Simulation summary

We ran r²SCAN+U+rVV10 on Mn3F8 in C2/m and found that its density is 3.63 g/cm³ and its energy above competing phases is 20 meV/atom.

When PtCr2O8 in C2/m is calculated with r²SCAN+rVV10, the energy of formation is -1.4 eV/atom.

We ran r²SCAN+D4 on (NO)(SO3Cl) in P21/c and found that its volume is 16 Å³/atom.

We ran r²SCAN on cubic Cs2PbHgF6 in No. 225 and found that its volume is 21 Å³/atom.

When rhombohedral CsVCl6 in No. 166 is calculated with r²SCAN+rVV10, the volume is 27 Å³/atom.

When rhombohedral RbSbF6 in No. 148 is calculated with PBE0, the net moment is 0.0 μB/atom.

We ran optB86b-vdW on tetragonal RhSiI in No. 129 and found that its net moment is 0.0 μB/atom.

We ran r²SCAN+U on tetragonal Sr2FeO3Br in No. 129 and found that its density is 4.95 g/cm³ and its energy above competing phases is -22 meV/atom.

When tetragonal BaMnO2 in No. 122 is calculated with r²SCAN+U, the largest atomic moment is 3.98 μB, the magnetisation is 0.00 T and the lead of parallel spins over the best other order is -60 meV per magnetic atom.

As measured, SrSb2O6 (P-31m) has a volume of 14.35 Å³/atom (294 K, diffraction). When PbSb2O6-type SrSb2O6 in P-31m is calculated with HSE, the volume is 15 Å³/atom.

When Sr3SiO in Pnma is calculated with r²SCAN+rVV10, the net moment is 0.0 μB/atom.

When triclinic Na3MnF6 in No. 2 is calculated with r²SCAN+U, the density is 3.21 g/cm³ and the energy above competing phases is 0 meV/atom.

We ran PBEsol+DMFT at 600 K on La3FeO6 in Cmc21 and found that its magnetic ions' share of the states at the poorer edge of that gap is 22 %.

We ran r²SCAN on orthorhombic NaAgMoO4 in No. 63 and found that its net moment is 0.0 μB/atom.

Experiment gives TlPO4 (Cmcm) a volume of 12.73 Å³/atom (diffraction). We ran r²SCAN+rVV10 on tetragonal TlPO4 in No. 82 and found that its volume is 14 Å³/atom.

We ran r²SCAN on tetragonal Sr2NiNbO6 in No. 140 and found that its net moment is 0.0 μB/atom.

When LaCo3Ni2 in P6/mmm is calculated with r²SCAN, the energy of formation is 0.0 eV/atom.

We ran r²SCAN+U on Fe3V3O10 in P-1 and found that its largest atomic moment is 3.95 μB and its magnetisation is 0.79 T.

We ran HSE on rhombohedral Al2CrMoO6 in No. 146 and found that its energy of formation is -2.5 eV/atom.

Experimentally, Sr2Cu2CoO2Se2 (I4/mmm) has a volume of 16.72 Å³/atom (298 K, diffraction). When tetragonal Sr2Cu2CoO2Se2 in No. 139 is calculated with r²SCAN, the volume is 17 Å³/atom.

When orthorhombic Y3Mg2CoSi3 in No. 38 is calculated with r²SCAN, the shear modulus is 63 GPa and the Young's modulus is 151 GPa.

We ran r²SCAN+rVV10 on monoclinic C3Se2Cl4 in No. 11 and found that its theoretical least direct gap is 1.98 eV.

We ran r²SCAN on orthorhombic ScUO3 in No. 74 and found that its energy of formation is -3.5 eV/atom.

When orthorhombic CaFeO3 in No. 62 is calculated with r²SCAN+U, the density is 4.46 g/cm³, the energy above competing phases is -22 meV/atom and the states at Fermi level is 0.12 per eV per atom.